Calculated properties

compound; space group; case; experimental value; method; remark; calculated band gap [eV]
Au3Ag8; C2/m; (100) surface, 4.4 Å film; -; HSE06; -; 0.0
BaMgSnAs2; Cmc21, No. 36; -; -; WC; -; 0.0
NiTl6; P4/mmm, No. 123; -; -; HSE06; -; 0.0
V2Mo3Cr4; P-3m1; (10-10) surface, 10.9 Å film; -; HSEsol; -; 0.0
HfTi2MoN4; P-3m1, No. 164; -; -; HSE06; -; 0.0
SnZnTe2; P63mc, No. 186; -; -; r2SCAN+D3(BJ); -; 0.4
Cd2OSe; Cmc21, No. 36; (110)-oriented surface, 7.2-Å-thick slab; -; HSEsol; doubtful: the cells may differ in a second way, such as a distortion that only some of them made, so their differences needn't come from the stated change; 2.1
GaAl2As3; Pmn21, No. 31; (100)-oriented surface, 12.1-Å-thick slab; -; HSE06; -; 1.6
Al2GaB3N6; P31m, No. 157; -; -; LDA; -; 3.9
AgAlTe2; Pmn21; -; AgAlTe2 (chalcopyrite, I-42d): band gap 2.27 eV (300 K); HSE06; -; 0.7
Ti4Ir3; -; (10-10) film, about 13 Å thick, with Nb for the outermost Ti; -; r2SCAN; -; 0.0
Fe3Al4; I4/mmm, No. 139; (100)-oriented surface, 5.9-Å-thick slab; -; r2SCAN; -; 0.0
SrAg2GeS4; I222, No. 23; (001)-oriented surface, 7.6-Å-thick slab; bulk SrAg2GeS4 (tetragonal Ag2BaGeS4 type, I-42m): band gap 1.73 eV (powder, diffuse reflectance); optB88-vdW; -; 1.5
ordered Al0.75Ga0.25O; C2, No. 5; -; -; r2SCAN0; -; 4.0
Zr3C2N; P-3m1; -; -; HSE06; -; 0.0
ordered In0.25Al0.75P0.5As0.5; Cm, No. 8; -; -; r2SCAN; -; 1.8